First-principles data

PBEsol+D3 run on Zn2CdHgTe3Se in Cm (remark: doubtful: it includes the strain energy of another functional's geometry) finished: heat of formation = -0.2 eV per atom
BEEF-vdW run on SrNiGe2 in R-3m (remark: doubtful: it includes the strain energy of another functional's geometry) finished: heat of formation = -0.5 eV per atom
SevenNet-l3i5 (machine-learned potential) run on ZrNb4TaGe4 in P4/m finished: heat of formation = -0.5 eV per atom
DFT (PBEsol) run on ScZrS3 in P-6c2 finished: heat of formation = -1.8 eV per atom
SCAN+rVV10 run on WMoS2Te2 in P2/m, two-dimensional structure, layer number N = 1 (remark: doubtful: it includes the strain energy of another functional's geometry) finished: heat of formation = -0.4 eV per atom
vdW-DF run on potassium difluoroiodate in Pca21 (remark: doubtful: it includes the strain energy of another functional's geometry) finished: heat of formation = -1.4 eV per atom; vs expt.: formation enthalpy = -876.5 kJ/mol (298 K, solution calorimetry)
r2SCAN+D3(BJ) run on Sb4Se3 in R-3m finished: heat of formation = -0.2 eV per atom
vdW-DF2 run on Ti7Rh in Immm (remark: doubtful: it includes the strain energy of another functional's geometry) finished: heat of formation = -0.2 eV per atom
r2SCAN+D3(BJ) run on RhPoBr in C2/m finished: heat of formation = -0.5 eV per atom
r2SCAN+rVV10 run on Zr3SeS in Cmcm (remark: doubtful: it includes the strain energy of another functional's geometry) finished: heat of formation = -1.4 eV per atom
optB88-vdW run on IrGe4 in Ccce (remark: doubtful: it includes the strain energy of another functional's geometry) finished: heat of formation = 0.0 eV per atom
DFT (PBEsol) run on Ca3EuGe2As4 in Cm finished: heat of formation = -0.8 eV per atom
r2SCAN+D3(BJ)+SOC run on La2PdAgGe2 in P-6m2 (remark: doubtful: it includes the strain energy of another functional's geometry) finished: heat of formation = -0.9 eV per atom
r2SCAN+D3(BJ) run on strontium metavanadate in C2/m finished: heat of formation = -2.8 eV per atom
WC run on magnesium orthovanadate in Cmce (remark: doubtful: it includes the strain energy of another functional's geometry) finished: heat of formation = -2.7 eV per atom
PET-MAD-S 1.6 (machine-learned potential) run on Ti8C3N2 in C2/m finished: heat of formation = -1.2 eV per atom
DFT (PBEsol) run on NaSr2O6At in Fm-3m finished: heat of formation = -1.7 eV per atom
DFT (r2SCAN) run on scheelite scandium vanadate finished: heat of formation = -3.1 eV per atom
DFT (LDA) run on MgZnCdHgTe4 in I-4 (remark: doubtful: it includes the strain energy of another functional's geometry) finished: heat of formation = -0.4 eV per atom
DFT (PBEsol) run on CaNbO3 in R3c finished: heat of formation = -2.9 eV per atom
BEEF-vdW run on Y2ScTe2 in P4/mbm (remark: doubtful: it includes the strain energy of another functional's geometry) finished: heat of formation = -0.9 eV per atom
DFT (r2SCAN) run on Y5Sc4In4 in I4/m finished: heat of formation = -0.4 eV per atom
DFT (r2SCAN) run on Hf2Ta3NbW2Si4 in Pm finished: heat of formation = -0.5 eV per atom
rMS-RPBEl run on ordered Ag2Te0.5Se2.5 in I4/m (remark: doubtful: it includes the strain energy of another functional's geometry) finished: heat of formation = 0.0 eV per atom
r2SCAN+SOC run on Ti4Mo3 in R-3m (remark: doubtful: it includes the strain energy of another functional's geometry) finished: heat of formation = 0.0 eV per atom
r2SCAN+SOC run on Ta6WC7 in C2/m (remark: doubtful: it includes the strain energy of another functional's geometry) finished: heat of formation = -0.6 eV per atom
DFT (r2SCAN) run on CaYIr in F-43m finished: heat of formation = -0.5 eV per atom
DFT (LDA) run on Ni5As in C2/m (remark: doubtful: it includes the strain energy of another functional's geometry) finished: heat of formation = -0.1 eV per atom
DFT (LDA) run on CoCuSn4 in R-3m (remark: doubtful: it includes the strain energy of another functional's geometry) finished: heat of formation = -0.1 eV per atom
PET-MAD-S 1.6 (machine-learned potential) run on WMoAl2N4 in P3m1 finished: heat of formation = -0.9 eV per atom
hybrid DFT (HSE06) run on ordered Ba0.75Sr0.25O in Cmmm finished: heat of formation = -2.6 eV per atom
SOGGA run on Mg2LaPd in Cmcm finished: heat of formation = -0.5 eV per atom